Task: estimate the revPBE result for the Fe4Co (001) surface in C2/c, monoclinic (film thickness 6.6 Å) (remark: doubtful: it includes the strain energy of another functional's geometry).
Answer: surface energy γ 3.59 J/m2

Q: What does PBE give for a neutral Hf vacancy in HfTi3N4 in P4/mmm (32-atom cell)?
A: The electronic density of states near the Fermi level (within about 0.4 eV) is 0.364 states/eV per atom.

Task: estimate the RPBE result for Zr3CN2 in P-3m1, trigonal (remark: doubtful: it includes the strain energy of another functional's geometry).
Answer: ΔE_f -1.37 eV atom⁻¹

Q: What does PBEsol give for the (100) surface of CsMnP in P4/nmm (3.8 Å film)?
A: The surface energy γ is 0.65 J/m2.

Q: What does PBEsol+U give for MgCdCr4Se8 in F-43m, cubic?
A: The effective mass of electrons is 0.44 mₑ.

Task: estimate the r²SCAN result for the (001) surface of LuNi4P2 in P42/mnm (8.9 Å film) (remark: doubtful: it includes the strain energy of another functional's geometry).
Answer: surface energy γ 2.01 J/m2

Task: estimate the PBE result for the rutile WO2 (001) surface (film thickness 6.8 Å).
Answer: mean nearest-neighbor separation 1.938 angstrom, extent of the slab's atomic coordinates along the surface normal 5.219 angstrom and separation of the closest pair of atoms 1.906 angstrom

Q: What does PBE give for the Nb2VN3 (100) surface in Pmn21, orthorhombic (film thickness 5.8 Å)?
A: The mean nearest-neighbor separation is 2.044 angstrom, the extent of the slab's atomic coordinates along the surface normal is 4.282 angstrom and the separation of the closest pair of atoms is 1.942 angstrom.

Q: What does r²SCAN give for niobium at the zirconium position in ZrO2 in P42/nmc, tetragonal (sublattice concentration 1/8)?
A: The a is 3.600 angstrom, the unit cell dimension c is 5.197 angstrom, the ⟨d⟩ from the doped site to its 4 NNs is 2.005 angstrom and the change in cell volume per atom is -0.728 %.

Q: What does PBEsol give for the (111) surface of L12 Ni3Fe in Pm-3m (8.1 Å film) (remark: doubtful)?
A: The spin polarisation of the electronic states near the Fermi level is -64.86 %.

Q: What does SevenNet-l3i5 (machine-learned potential) give for the LiCu2P2 (100) surface in I4/mmm, tetragonal (film thickness 3.9 Å)?
A: The surface energy γ is 0.60 J/m2.

Q: What does PBE give for the MgRuN2 (11-20) surface in R3m, rhombohedral (film thickness 4.9 Å)?
A: The mean nearest-neighbor separation is 1.897 angstrom, the extent of the slab's atomic coordinates along the surface normal is 3.617 angstrom and the separation of the closest pair of atoms is 1.777 angstrom.

Task: estimate the LDA result for a sheet of Pt3SSe5 in R3, rhombohedral (2-layer stack) (remark: doubtful).
Answer: EA 5.06 eV

In experiments on Al0.5In0.5N (alloy, wurtzite, P63mc), the optical gap is 2.56 eV (film, sputtered on sapphire, degenerate n-type 10^20-10^21 cm-3, Burstein-Moss shifted).
Q: What does PBE+D4 give for a neutral Al-on-In antisite in InAlN2 in P3m1 (36-atom cell)?
A: The calculated widest band gap in the vicinity of the Fermi level is 1.202 eV and the calculated E_LUMO − E_HOMO is 1.202 eV.

Task: estimate the SevenNet-l3i5 (machine-learned potential) result for a neutral P vacancy (4-fold site) in NbP2 in C2/m (36-atom cell, P-rich).
Answer: formation enthalpy 2.13 eV

Task: estimate the RPBE result for the CuO (101) surface in P42/mmc, tetragonal (film thickness 7.7 Å).
Answer: surface energy γ 0.65 J/m2

Q: What does LDA give for SnGe2S3Se3 in P31m, trigonal?
A: The mixing enthalpy with respect to P3m1 GeSSe and P3m1 SnSSe is 12.31 meV/atom.

Task: estimate the rVV10 result for a sheet of ordered GeS0.5Se0.5 in Pmc21, orthorhombic (4-layer stack) (remark: doubtful).
Answer: effective mass of electrons 0.37 mₑ

Q: What does HSE06 give for a sheet of MgGeTi2O6 (remark: doubtful)?
A: The E_vac − E_VBM is 7.43 eV.

Q: What does PBE give for Li2HgI4 in P-42m, tetragonal (remark: doubtful)?
A: The effective mass of electrons is 0.29 mₑ.

Q: What does r²SCAN give for the ordered PtGe0.5Si0.5 (010) surface in P21/m, monoclinic (film thickness 7.3 Å)?
A: The E_vac − E_F is 4.83 eV.

Q: What does PBE+D3(BJ) give for a sheet of HfTe2 in P-3m1, trigonal (2-layer stack)?
A: The electronic density of states near the Fermi level (within about 0.2 eV) is 0.275 states/eV per atom.

Q: What does PBEsol give for the ordered Sr0.25Ca0.75O (11-20) surface in R-3m, rhombohedral (film thickness 8.6 Å)?
A: The surface energy γ is 1.48 J/m2.

As measured, AlN (P63mc) has a shear modulus of 130 GPa (polycrystal, ultrasonic) and a Poisson's ratio of 0.25 (ceramic, hot-pressed). As measured, AlN (hexagonal, P63mc) has a Young's modulus of 308 GPa (ceramic).
Task: estimate the r²SCAN result for 3C-AlN.
Answer: G_Hill 133.3 GPa, polycrystalline Young's modulus (Hill) 330.6 GPa, elastic stiffness coefficient c11 310.3 GPa, elastic stiffness coefficient c12 163.4 GPa, elastic stiffness coefficient c44 198.5 GPa and isotropic Poisson ratio (VRH) 0.240